{"compound": "hexagonal Y₃FeCu", "space_group": "P6₃/m", "method": "MACE-MPA-0 (machine-learned potential)", "bulk elastic modulus [GPa]": 49}
{"compound": "WMo3C4", "space_group": "Imm2", "method": "MACE-MPA-0 (machine-learned potential)", "bulk elastic modulus [GPa]": 394}
{"compound": "triclinic Hf₃ZrO₈", "space_group": "P1", "method": "MACE-MPA-0+D3(BJ) (machine-learned potential)", "bulk elastic modulus [GPa]": 215}
{"compound": "BaAl2P2", "space_group": "P63/mmc", "method": "PBE", "bulk elastic modulus [GPa]": 59}
{"compound": "orthorhombic BaSrHf₂O₆", "space_group": "Cmcm", "method": "MACE-MPA-0+D3(BJ) (machine-learned potential)", "bulk elastic modulus [GPa]": 161}
{"compound": "orthorhombic FeWCoNi", "space_group": "Cmme", "method": "MACE-MPA-0 (machine-learned potential)", "bulk elastic modulus [GPa]": 244}
{"compound": "orthorhombic TiTa₂Si₆", "space_group": "C222", "method": "PET-OMAD-S (machine-learned potential)", "bulk elastic modulus [GPa]": 165}
{"compound": "hexagonal Sr₃GaN₃", "space_group": "P6₃/m", "method": "r²SCAN", "bulk elastic modulus [GPa]": 67}
{"compound": "triclinic ScGaGeSiO₇", "space_group": "P1", "method": "SevenNet-l3i5 (machine-learned potential)", "bulk elastic modulus [GPa]": 136}
{"compound": "monoclinic Sn₂SSe₃", "space_group": "Cm", "method": "PET-OMat-S+D3(BJ) (machine-learned potential)", "bulk elastic modulus [GPa]": 37}
{"compound": "cubic ScAuGe", "space_group": "F-43m", "method": "PBEsol", "bulk elastic modulus [GPa]": 109}
{"compound": "FeCoB2", "space_group": "Pmn21", "method": "PET-OMat-S (machine-learned potential)", "bulk elastic modulus [GPa]": 276}
{"compound": "cubic Sr₂TaTiO₆", "space_group": "Fm-3m", "method": "SevenNet-0 (machine-learned potential)", "bulk elastic modulus [GPa]": 163}
{"compound": "monoclinic MgCdZn₂SeS₃", "space_group": "Cm", "method": "PET-OMat-S (machine-learned potential)", "bulk elastic modulus [GPa]": 57}
{"compound": "ZrSnSi2O8", "space_group": "Cm", "method": "rigid-ion Morse (force field)", "bulk elastic modulus [GPa]": 85}
{"compound": "rhombohedral Zr₂N₂ClBr", "space_group": "R3m", "method": "LDA", "bulk elastic modulus [GPa]": 60}
{"compound": "monoclinic NbTaTi₂O₈", "space_group": "C2/m", "method": "MACE-MPA-0 (machine-learned potential)", "bulk elastic modulus [GPa]": 196}
{"compound": "tetragonal YLuV₂O₈", "space_group": "I-4", "method": "PBE", "bulk elastic modulus [GPa]": 144}
{"compound": "rhombohedral SnPbZrTiO₆", "space_group": "R3m", "method": "r2SCAN+rVV10", "bulk elastic modulus [GPa]": 137}
{"compound": "triclinic SiGe₃N₄O₂", "space_group": "P1", "method": "MACE-MPA-0 (machine-learned potential)", "bulk elastic modulus [GPa]": 95}
{"compound": "monoclinic Sc₂InAl₃Mg₃O₁₂", "space_group": "Cm", "method": "SevenNet-0 (machine-learned potential)", "bulk elastic modulus [GPa]": 155}
{"compound": "Y2O3", "space_group": "R-3c", "experiment": "Y2O3 (Ia-3): bulk modulus = 148.9 GPa (polycrystal, 99.7% dense, ultrasonic)", "method": "MACE-MPA-0+D3(BJ) (machine-learned potential)", "bulk elastic modulus [GPa]": 138}
{"compound": "tetragonal FeNi₂", "space_group": "I4/mmm", "method": "EAM (force field)", "bulk elastic modulus [GPa]": 153}
{"compound": "CrMoCN", "space_group": "P3m1", "method": "PBE", "remark": "doubtful", "bulk elastic modulus [GPa]": 339}
{"compound": "B1 LuN", "method": "PET-MAD-S 1.6 (machine-learned potential)", "bulk elastic modulus [GPa]": 166}
{"compound": "Ga6PN5", "space_group": "Cm", "method": "SevenNet-l3i5 (machine-learned potential)", "bulk elastic modulus [GPa]": 137}
{"compound": "monoclinic Ge₂Se₃S", "space_group": "C2", "method": "PET-OMat-S (machine-learned potential)", "bulk elastic modulus [GPa]": 16}
{"compound": "AlInB6N8", "space_group": "Cm", "method": "PET-OMat-S (machine-learned potential)", "bulk elastic modulus [GPa]": 196}
{"compound": "Mg2GeSiN4", "space_group": "Pc", "method": "MACE-MPA-0 (machine-learned potential)", "bulk elastic modulus [GPa]": 156}
{"compound": "triclinic Mg₄SiGe₃N₈", "space_group": "P1", "method": "PET-OMat-S (machine-learned potential)", "bulk elastic modulus [GPa]": 150}
{"compound": "monoclinic W₃MoS₆Se₂", "space_group": "Cm", "method": "SevenNet-l3i5+D3(BJ) (machine-learned potential)", "bulk elastic modulus [GPa]": 62}
{"compound": "triclinic MgZnGeSiN₄", "space_group": "P1", "method": "PET-OMat-S (machine-learned potential)", "bulk elastic modulus [GPa]": 166}